First-principles data

Compound	Symmetry	System	Method	Remark	Result	experimental value
indium(III) nitride	-	(10-10) film, about 12 Å thick, with Al for the outermost In	HSE06@PBE	-	electron affinity (EA) 4.8 eV	-
Al4P3As	R3m, rhombohedral	gallium on the aluminum site (site 3 of 4), 1 in 16	DFT (PBE)	-	a 3.933 angstrom; c lattice constant 38.52 angstrom; ⟨d_NN⟩ (dopant site, 4-fold coordination) 2.403 angstrom; per-atom volume change ΔV/V_0 0.025 %	-
Nb5W3C8	I4/mmm, tetragonal	-	PET-OMat-S (machine-learned potential)	doubtful: the cell and its end members may not have kept one structure	energy relative to the composition-weighted average of NbC and WC in their Fm-3m forms -1.248 meV atom⁻¹	-
AgCuAl3(11-20) surface	P3m1, trigonal	4.2 Å film	DFT (PBEsol)	-	N(E) within ~0.2 eV of E_F 0.372 states/eV per atom	-
TaW2N3	P31c, trigonal	-	DFT (PBEsol)	-	N(E) within ~0.4 eV of E_F 0.451 states/eV per atom	-
LaGa2	P6/mmm, hexagonal	-	PET-OMAD-S (machine-learned potential)	-	cell volume per atom 23 A^3/atom	volume = 23.79 Å³/atom (diffraction)
hafnium dioxide	-	(100) film, about 9 Å thick, with Ti for the outermost Hf	DFT (PBE)	-	ionization potential 5.8 eV	-
VPtS4	P-3m1	Fe substituting for Pt, 1 in 4	DFT-LDA	-	N(E) within ~0.4 eV of E_F 0.607 states/eV per atom; near-E_F spin polarization 17.41 %; total magnetization of the cell 5.468 μ_B; highest spin magnetic moment among all atomic sites 1.422 μ_B	-
HfZrTaS6	-	sheet	DFT (PBEsol)	doubtful: differences from other cells or methods may come from unequal k-meshes, smearings or other settings	electron work function 5.3 eV	-
PbSnSTe	R3m, rhombohedral	-	revTPSS	doubtful: it includes the strain energy of another functional's geometry	enthalpy of formation -0.4 eV per atom	-
YLuO3	R32, rhombohedral	-	MACE-MPA-0 (machine-learned potential)	-	enthalpy of formation -3.7 eV per atom	-
SnMoS4	P-6m2	Cl substituting for S (next to 3 Sn), 6.25% Cl	DFT-LDA	-	computed E_LUMO − E_HOMO 0.000 eV	-
Hg3Zn2SeTe4(11-20) surface	R3m, rhombohedral	8.8 Å film	r2SCAN+D4	-	electron affinity (EA) 3.9 eV	-
cubic trilithium bismuthide	Fm-3m, cubic	-	r2SCAN meta-GGA	-	a 6.701 angstrom	a = 6.722 Å (Fe3Si type)
Sc2InGaO6	R3, rhombohedral	-	DFT (PBEsol)	-	cell volume per atom 11 A^3/atom	-
Li2SrGeS4	I-42m	Ga substituting for Ge, under +0.8% of biaxial strain in the (001) plane, 1 in 4	PET-OMat-S (machine-learned potential)	doubtful: it relaxed to a cell whose proportions differ from the given one's by over 8%	ΔE_sub 0.4 eV	-